When Ba2TiSnO6 (space group P4/mmm) is calculated with HSE06, the calculated VBM–CBM gap is 3.24 eV.
When ScInGa2O6 (space group P-3m1, No. 164) ((0001)-plane biaxial strain: +2%) is calculated with GW (G0W0@PBEsol), the calculated VBM–CBM gap is 3.41 eV.
When GeBi3SbTe7 (space group P3m1) (-2.25% biaxial strain in the (0001) plane) is calculated with rVV10, the calculated VBM–CBM gap is 0.45 eV.
When LuYO3 (space group P3m1) is calculated with PBE, the calculated VBM–CBM gap is 4.09 eV.
We ran r2SCAN on ordered Zr0.5Ti0.5Si2 (space group F222, No. 22) (+1.12% shear deformation between [010] and [100]) and found that its calculated VBM–CBM gap is 0.00 eV.
When LuBa2Cu3O6 (space group P4/mmm, No. 123) (+2% (110) biaxial strain, out-of-plane dimension fixed) is calculated with PBEsol, the calculated VBM–CBM gap is 0.00 eV.
When HfVO4 (space group Cmmm, No. 65) is calculated with r2SCAN, the calculated VBM–CBM gap is 0.25 eV.
When Ti3SiO8 (space group P2/m, No. 10) is calculated with GFN1-xTB (tight binding), the calculated VBM–CBM gap is 1.43 eV.
In experiments on LaAlO3 (R-3c), the band gap is 5.6 eV (single crystal, optical measurement). When cubic LaAlO3 (space group Pm-3m) is calculated with GW (G0W0@PBE), the calculated VBM–CBM gap is 4.68 eV.
We ran optB88-vdW on NbMoSe3Te (space group P3m1, No. 156) ((0001)-plane biaxial strain: +2%) and found that its calculated VBM–CBM gap is 0.00 eV.
When Sr2BiTaO6 (space group Pmm2, No. 25) is calculated with HSE06@PBE, the calculated VBM–CBM gap is 2.81 eV.
Experimentally, SrSnO3 (Pnma) has an optical gap of 4.1 eV (roughly, an indirect gap, at an unstated temperature). When SrSnO3 (space group Imma) is calculated with GLLB-SC, the calculated VBM–CBM gap is 3.97 eV.
We ran GW (G0W0@PBE) on ordered K0.5Na0.5I (space group R-3m, No. 166) (+3% (0001) biaxial strain, out-of-plane dimension fixed) and found that its calculated VBM–CBM gap is 5.75 eV.
When BiSb3S2Te4 (space group R3m, No. 160) ((001)-plane biaxial strain: +1.2%) is calculated with HSE06 (remark: doubtful: the gap is so narrow that the bands may be crossed or inverted), the calculated VBM–CBM gap is 0.03 eV.
Measurements on Ba0.5Sr0.5TiO3 (alloy, Pm-3m) find an optical gap of 3.2 eV (film, spin-coated at 8000 rpm on Si, annealed at 850 C, Tauc plot from reflectance). When BaSrTi2O6 (space group P4/mmm, No. 123) (+1% axial strain along [001] at fixed cross-section) is calculated with PBE0, the calculated VBM–CBM gap is 3.96 eV.
When CuAu-ordered Al0.5Ga0.5N (space group P-4m2, No. 115) is calculated with PBE0, the calculated VBM–CBM gap is 4.63 eV.
In experiments on unstrained PbS0.5Se0.5 (alloy, Fm-3m), the band gap is 0.33 eV (300 K). We ran HSE06@PBE on ordered PbS0.5Se0.5 (space group P4/mmm, No. 123) (+3% axial strain in the [001] direction) and found that its calculated VBM–CBM gap is 0.51 eV.
When Ga2AlSb3 (space group I-4m2, No. 119) is calculated with r2SCAN, the calculated VBM–CBM gap is 0.84 eV.
When Zn2Mn3O8 (space group C2/m) is calculated with PBE0 (remark: doubtful: the step to a band edge, which was taken from another method's bands, may not hold here), the calculated VBM–CBM gap is 3.79 eV.
We ran r2SCAN on InNa3Se2 (space group Pmmm, No. 47) (under 0.5 GPa pressure) and found that its calculated VBM–CBM gap is 0.00 eV.
When SrSc2B2O7 (space group R32, No. 155) is calculated with r2SCAN, the calculated VBM–CBM gap is 4.92 eV.
We ran HSE06@PBE on AgTaO3 (space group Pm-3m, No. 221) and found that its calculated VBM–CBM gap is 3.31 eV.
When ordered Sc0.8Al0.2N (space group R-3m, No. 166) ((0001)-plane biaxial strain: -1.2%) is calculated with PW91, the calculated VBM–CBM gap is 0.19 eV.
We ran r2SCAN on a sheet of TaReSe4 and found that its calculated VBM–CBM gap is 1.32 eV.
We ran LDA on B3N2As (space group Cm, No. 8) (in the B3N2P lattice) and found that its calculated VBM–CBM gap is 0.34 eV.
Experimentally, unstrained BN (phase not stated) has a band gap of 6.4 eV (300 K, indirect). We ran revPBE+D3 on w-BN (space group P63mc) (+1.2% biaxial strain in the (0001) plane) and found that its calculated VBM–CBM gap is 5.49 eV.
When Na2FBr (space group R-3m, No. 166) is calculated with r2SCAN, the calculated VBM–CBM gap is 3.75 eV.
We ran revPBE+D3(BJ) on Al2PAs (space group P3m1) and found that its calculated VBM–CBM gap is 1.78 eV.
We ran HSE06@PBE on InGa5P3As3 (space group Cm, No. 8) ((001)-plane biaxial strain: -1.5%) and found that its calculated VBM–CBM gap is 1.50 eV.
We ran PBE on ScGaAl2As4 (space group I4/mmm, No. 139) (in the ScInAl2As4 lattice) and found that its calculated VBM–CBM gap is 0.00 eV.
Measurements on unstrained InGaO3 (β-Ga2O3 type, C2/m) find a band gap of 3.3 eV (approximate). We ran LDA on beta-InGaO3 (+1.6% (001) biaxial strain, out-of-plane dimension fixed) and found that its calculated VBM–CBM gap is 1.21 eV.
When ZrSiC2 (space group P3m1, No. 156) is calculated with PBE, the calculated VBM–CBM gap is 0.78 eV.